First-principles data

Measurements on Cr1 Nb3 S6 (P6322) find a = 5.74, c = 12.108 Å (sqrt3 x sqrt3 Cr-intercalated 2H-NbS2, 293 K, single crystal X-ray diffraction). At the DFT (PBEsol) level, Cr1 Nb3 S6 (space group P6$_3$22) shows a cell parameter a of 5.711 Å and a lattice parameter c of 11.89 Å.
According to DFT (PBE), InGa2Bi3 (space group I-4m2) has a cell parameter a of 4.647 Å, a lattice parameter c of 19.79 Å, a ρ of 6.846 g/cm3, a mean nearest-neighbour distance of 2.828 Å and a shortest interatomic distance of 2.806 Å.
In the lab, Zr0.5Ti0.5O2 (orthorhombic, Pbcn) shows a density of 5.15 g/cm³ (theoretical density from unit cell). According to DFT-LDA, ordered Zr$_{0.5}$Ti$_{0.5}$O$_2$ (space group I-4m2) has a cell parameter a of 3.861 Å, a lattice parameter c of 10.07 Å, a ρ of 4.492 g/cm3, a mean nearest-neighbour distance of 1.965 Å and an average nearest-neighbor distance around Zr (CN = 6) of 2.061 Å.
At the DFT (PBE) level, Al3 As4 In2 Sb1 (space group Cm) shows a cell parameter a of 7.332 Å, a lattice constant b of 4.236 Å and a lattice parameter c of 17.64 Å.
According to r2SCAN meta-GGA, Al1 Hf2 Zr1 (space group Pmm2) has a cell parameter a of 3.151 Å, a lattice constant b of 4.966 Å, a lattice parameter c of 5.335 Å, a ρ of 9.453 g/cm3, a mean nearest-neighbour distance of 3.030 Å and an average nearest-neighbor distance around Al (CN = 12) of 3.084 Å.
As measured, BPO4 (I-4) has a = 4.33 Å (powder, X-ray diffraction). According to DFT (PBE), cristobalite-type boron phosphate has a cell parameter a of 4.433 Å and a lattice parameter c of 6.718 Å.
At the r2SCAN meta-GGA level, substitutional vanadium in bcc niobium metal (site fraction 1/32) shows a cell parameter a of 3.294 Å, an average nearest-neighbor distance at the 8-coordinate dopant site of 2.809 Å and a ΔV$_{atom}$/V$_{atom}$ of -0.761 %.
According to DFT (PBEsol), the Bi$_{S}$ defect (site 2 of 5) in Cd1 Hg5 S5 Se1 (space group P3m1) (Bi doping level: 20%) has a cell parameter a of 4.187 Å, a lattice parameter c of 21.72 Å, an average nearest-neighbor distance at the 4-coordinate dopant site of 2.894 Å and a ΔV$_{atom}$/V$_{atom}$ of 5.754 %.
Experiment gives GdN (Fm-3m) a = 4.999 Å and a density of 9.1 g/cm³ (cubic, theoretical density). According to DFT (PBE), rock-salt gadolinium mononitride has a cell parameter a of 4.984 Å, a ρ of 9.191 g/cm3, a mean nearest-neighbour distance of 2.492 Å and an average nearest-neighbor distance around Gd (CN = 6) of 2.492 Å.
At the r2SCAN meta-GGA level, the Nb$_{Zr}$ defect in Al1 C4 Hf1 Zr2 (space group Pmmm) (Nb doping level: 25%) shows a cell parameter a of 3.240 Å, a lattice constant b of 4.587 Å, a lattice parameter c of 6.443 Å, an average nearest-neighbor distance at the 6-coordinate dopant site of 2.239 Å and a ΔV$_{atom}$/V$_{atom}$ of -2.558 %.
According to DFT-LDA, the Sb$_{Bi}$ defect in manganese bismuth (space group P6$_3$/mmc) (Sb doping level: 12.5%) has a cell parameter a of 4.108 Å, a lattice parameter c of 5.467 Å, an average nearest-neighbor distance at the 6-coordinate dopant site of 2.655 Å and a ΔV$_{atom}$/V$_{atom}$ of -1.860 %.
According to DFT (PBE), high-temperature tetragonal niobium oxide phosphate has a cell parameter a of 6.486 Å, a lattice parameter c of 4.216 Å, a ρ of 3.818 g/cm3, a mean nearest-neighbour distance of 1.603 Å and an average nearest-neighbor distance for niobium atoms of 1.756 Å.
At the DFT (PBE) level, ScFeGe (space group P31m) shows a cell parameter a of 6.479 Å and a lattice parameter c of 3.960 Å.
Experiment gives ZnSiP2 (I-42d) a density of 3.39 g/cm³ (X-ray). According to DFT (PBEsol), zinc silicon phosphide (space group R3m) has a cell parameter a of 3.775 Å, a lattice parameter c of 18.40 Å, a ρ of 3.409 g/cm3, a mean nearest-neighbour distance of 2.248 Å and a shortest interatomic distance of 2.177 Å.
At the r2SCAN meta-GGA level, the Zr$_{Sc}$ defect in B2 ScRu (Zr doping level: 6.25%) shows a cell parameter a of 3.197 Å, an average nearest-neighbor distance at the 8-coordinate dopant site of 2.754 Å and a ΔV$_{atom}$/V$_{atom}$ of 0.335 %.
In experiments on SnP (I4mm), a = 3.831, c = 5.963 Å (GeP type, tetragonal, high-pressure phase quenched to ambient, powder X-ray diffraction) and the density is 5.68 g/cm³ (GeP type, tetragonal, high-pressure phase quenched to ambient, powder X-ray diffraction). At the DFT (PBEsol) level, tin monophosphide (space group I4mm) shows a cell parameter a of 3.825 Å, a lattice parameter c of 5.921 Å, a ρ of 5.737 g/cm3, a mean nearest-neighbour distance of 2.617 Å and a shortest interatomic distance of 2.617 Å.
At the r2SCAN meta-GGA level, C1 Ge1 Si4 (space group P3m1) shows a cell parameter a of 3.629 Å and a lattice parameter c of 9.008 Å.
At the DFT-LDA level, Ga substituting for Si in SiGe (space group R-3m) (1 in 14) shows a cell parameter a of 3.897 Å, a lattice parameter c of 19.20 Å, an average nearest-neighbor distance at the 4-coordinate dopant site of 2.403 Å and a ΔV$_{atom}$/V$_{atom}$ of 0.516 %.
At the DFT (PBEsol) level, Ga substituting for Sn in Cu2ZnSnS4 (space group I-42m) (1 in 4) shows a cell parameter a of 5.341 Å, a lattice parameter c of 10.77 Å and a ΔV$_{atom}$/V$_{atom}$ of -1.534 %.
According to DFT (PBEsol), the Mg$_{Ti}$ defect in C1 Pb1 Ti2 (space group P6$_3$/mmc) (site fraction 1/16) has a cell parameter a of 3.194 Å, a lattice parameter c of 13.89 Å, an average nearest-neighbor distance at the 3-coordinate dopant site of 2.233 Å and a ΔV$_{atom}$/V$_{atom}$ of 0.838 %.
According to DFT (PBEsol), the Hg$_{Al}$ defect in Al1 Fe1 La2 O6 (space group R-3) (site fraction 1/4) has a cell parameter a of 5.514 Å, a lattice parameter c of 13.28 Å, an average nearest-neighbor distance at the 6-coordinate dopant site of 2.211 Å and a ΔV$_{atom}$/V$_{atom}$ of 2.247 %.
At the DFT (PBEsol) level, Ge1 Sc2 Te4 (space group I-4m2) shows a cell parameter a of 5.826 Å, a lattice parameter c of 11.52 Å, a ρ of 5.715 g/cm3, a mean nearest-neighbour distance of 2.881 Å and a shortest interatomic distance of 2.849 Å.
According to DFT (PBE), P substituting for C (site 2 of 2) in 4H-SiC (space group P63mc) (1 in 16) has a cell parameter a of 3.132 Å, a lattice parameter c of 10.26 Å, an average nearest-neighbor distance at the 4-coordinate dopant site of 2.180 Å and a ΔV$_{atom}$/V$_{atom}$ of 3.819 %.
In the lab, LaP (Fm-3m) shows a = 6.01 Å (rock-salt) and a density of 5.18 g/cm³ (cubic). At the DFT (PBE) level, rock-salt lanthanum phosphide (space group Fm-3m) shows a cell parameter a of 6.049 Å, a ρ of 5.098 g/cm3, a mean nearest-neighbour distance of 3.025 Å and a shortest interatomic distance of 3.025 Å.